Computed values

W$_3$MoS$_8$ (Imm2), uniaxial strain ∥ [001]: +2.4%, transverse dimensions constant by vdW-DF-cx => calculated smallest direct gap 1.566 eV; vs measured: Mo0.25W0.75S2 (alloy, P63/mmc): optical gap 1.9 eV (1 layer, reflectance contrast at room temperature)
ZnMg$_5$O$_6$ (Cmmm) by TPSS => calculated smallest direct gap 3.846 eV
In2GaAlN4 (Pm) by HSE06@PBE => calculated smallest direct gap 1.727 eV
Re$_2$AuNaO$_8$ (I$\bar{4}$), at a pressure of 1.5 GPa by BLYP => calculated smallest direct gap 1.202 eV